K₄Ba₈SbAs₃O₄ (P1); r2SCAN+rVV10; cell volume per atom 29.4 Å^3/atom
In4ZrSe6 (P-3m1); r2SCAN+rVV10; cell volume per atom 28.4 Å^3/atom
Ca₃YSn₈P₈ (R3̄m); r2SCAN; cell volume per atom 24.6 Å^3/atom
Zr2Ta2PbSnC3 (P3m1); r2SCAN; cell volume per atom 15.8 Å^3/atom
Ca4Ni4MoO3(PO4)(P2O7)3 (P1); r2SCAN+U; cell volume per atom 11.9 Å^3/atom
ordered Ba₀.₅Sr₁.₅InO₃Cl (P2₁); r2SCAN+rVV10; cell volume per atom 17.6 Å^3/atom
Ti₄InC₃ (P6₃/mmc); r2SCAN; cell volume per atom 12.6 Å^3/atom
Ni₁₅CrSi₈O₃₂ (C2/m); r2SCAN+U; cell volume per atom 9.4 Å^3/atom
Li3Ti3Mo4Si4N16 (P-3m1); r2SCAN; cell volume per atom 10.0 Å^3/atom
PdBi3 (P-3m1); r2SCAN; cell volume per atom 28.5 Å^3/atom
Y₄BiSb₃ (P6₃/mmc); r2SCAN; cell volume per atom 30.5 Å^3/atom
TaW₂CoB₃ (Cmcm); r2SCAN; cell volume per atom 10.4 Å^3/atom
Na5AuO3 (Ibam); r2SCAN; cell volume per atom 14.6 Å^3/atom
Ta₂CSe (R3̄m); r2SCAN; cell volume per atom 16.1 Å^3/atom
Sc₂O₂Se (P3̄m1); r2SCAN; cell volume per atom 14.3 Å^3/atom
LiAl₅As₄S₂ (Pmc2₁); r2SCAN+rVV10; cell volume per atom 21.8 Å^3/atom
Ti6Re2Os3Hg5 (Pmmm); r2SCAN+rVV10; cell volume per atom 17.8 Å^3/atom
hexagonal GeSb₄Te₇ (P3̄m1); vdW-DF-cx; cell volume per atom 30.8 Å^3/atom
CsNaZr6Co2P4S4 (R-3m); r2SCAN; cell volume per atom 19.5 Å^3/atom
Bi₂TeS₂ (R3̄m); rev-vdW-DF2; cell volume per atom 28.9 Å^3/atom
AuScW₂O₈ (C2/c); r2SCAN; cell volume per atom 12.6 Å^3/atom
Hf₂ZrPbB₅ (P6̄m2); PBEsol; cell volume per atom 12.3 Å^3/atom
Pd₂TaGa (Fm3̄m); r2SCAN; cell volume per atom 15.5 Å^3/atom
chalcopyrite LiInTe₂; r2SCAN; cell volume per atom 33.4 Å^3/atom
Y₃SbO₇ (Cmcm); r2SCAN; cell volume per atom 13.2 Å^3/atom
VSiO₃ (R3̄); r2SCAN+U; cell volume per atom 9.2 Å^3/atom
LiMg₇Hg₇MoSe₈S₈ (Pm); r2SCAN+rVV10; cell volume per atom 25.2 Å^3/atom
ordered Ba₀.₇₅Ca₀.₂₅TiO₃ (Im3̄m); r2SCAN; cell volume per atom 12.4 Å^3/atom
TiFeSi (P-62m); r2SCAN+rVV10; cell volume per atom 13.1 Å^3/atom [lab value: TiFeSi (Ima2): volume = 13.23 Å³/atom (diffraction)]
CaBeC (P4/nmm); HSEsol; cell volume per atom 14.1 Å^3/atom
LuCo₂B₂ (I4/mmm); r2SCAN; cell volume per atom 11.0 Å^3/atom
NaLi₂In₃Rh₄F₂₄ (R3̄); r2SCAN; cell volume per atom 12.5 Å^3/atom